O6 Sn1 Sr1 Ti1 Zr1 in F-43m by PBEsol (remark: without LO-TO splitting) => highest Γ-point phonon frequency 840 cm⁻¹
2H graphite (C), -1% biaxial strain in the (0001) plane by rev-vdW-DF2 => V/N 8.5 A^3/atom; vs lab value: unstrained C (P63/mmc): volume 8.82 Å³/atom (diffraction)
Mo2 Se1 Te3 in Imm2 by optB86b-vdW (remark: doubtful) => CBM effective mass 0.56 m_0
Mn2 O7 Ta2 in Fd-3m by PBEsol (remark: not the ground state) => highest spin moment of any atom 4.220 μ_B
Ag1 Al4 Ir1 Ni2 in P4/mmm by PBE => density of states N(E) averaged over approximately E_F ± 0.2 eV 0.425 states/eV per atom
Ca1 Mg2 Sb2 in P-3m1, on the lattice of CaMg2Bi2 by HSE06@PBE => calculated VBM–CBM gap 1.36 eV
K2TaNbO6 in P4/mmm by PBEsol (remark: doubtful) => CBM effective mass 0.39 m_0
Mg3 O4 Zn1 in P2/m by HSE06 => calculated VBM–CBM gap 4.51 eV
Mo2 Ta3 W1 in Amm2, -0.75% uniaxial strain along [010] by PBEsol => density of states N(E) averaged over approximately E_F ± 0.2 eV 0.664 states/eV per atom, ΔE vs. the undeformed cell 0.676 meV/atom, tension-positive uniaxial stress -1.627 GPa
Na4Sb3Br3 in Cm by PBEsol => density of states N(E) averaged over approximately E_F ± 0.2 eV 0.297 states/eV per atom
Hf1 O2 in P42/mnm, on the lattice of RuO2 by revPBE => calculated min. direct gap 4.643 eV; vs lab value: unstrained Hf1 O2 (phase not stated): smallest direct gap 5.9 eV
Ge1 O6 Si2 in C222, +3% uniaxial strain along [001], other dimensions held by PET-OMAD-S+D3(BJ) (machine-learned potential) => ΔE vs. the undeformed cell 6.634 meV/atom, tension-positive uniaxial stress 4.869 GPa
S1 Se1 Sn1 in I212121 by MACE-MPA-0+D3(BJ) (machine-learned potential) => enthalpy of formation -0.38 eV atom⁻¹
Mg2NiZn7O10 in Cm by PBE+U => cell parameter a 5.708 Å, lattice parameter b 3.282 Å, c-axis lattice parameter 26.33 Å, lattice parameter β (conventional cell) 90.70 degrees
Hf2ZrTaO8 in Amm2, -4.5% uniaxial strain along [010], other dimensions held by PET-OMat-S (machine-learned potential) => ΔE vs. the undeformed cell 26.33 meV/atom, tension-positive uniaxial stress -17.57 GPa
Pt2 S6 Sn1 in P-31m by GLLB-SC => directionally averaged hole effective mass (harmonic mean) 0.776 m_0
t-ZrO2 by PBE => CBM effective mass 0.79 m_0
CsSnI2Br perovskite in P4/mmm, +1.5% uniaxial strain along [100], other dimensions held by PBEsol => minimum optical phonon frequency ω_min at the Γ point (imaginary modes negative) -62.80 cm⁻¹
Cd1 Mn3 Te4 in P-3m1 by PBE (remark: not the ground state) => net magnetic moment μ 1.61 μB/atom
N3 Ta1 Ti2 in R32 by r²SCAN => density of states N(E) averaged over approximately E_F ± 0.2 eV 0.749 states/eV per atom
Cd5 S4 Te1 in R3m, +0.75% uniaxial strain along [0001] by PBEsol+D3(BJ) => calculated VBM–CBM gap 0.00 eV; vs lab value: CdS0.8Te0.2 (alloy, wurtzite, P63mc): optical gap 2.0 eV (film, direct allowed transition, optical transmission)
Ni1 Si2 in I4/mmm by PBE => density of states N(E) averaged over approximately E_F ± 0.2 eV 0.548 states/eV per atom, ⟨v_F⟩ 6.246 10⁵ m/s, relative energy (fluorite-type polymorph taken as zero) 362.4 meV/atom
C2 N2 Ti3 V1 in Cm, -2.4% biaxial strain in the (001) plane by PBEsol => cell parameter a 9.664 Å, lattice parameter b 2.901 Å, c-axis lattice parameter 5.217 Å, density 5.684 g/cc, average nearest-neighbor distance ⟨d_NN⟩ 2.050 Å, minimum distance from V to its nearest neighbors 2.023 Å
S1 Se3 Sn2 in C2 by HSE06+D3(BJ) => calculated min. direct gap 2.146 eV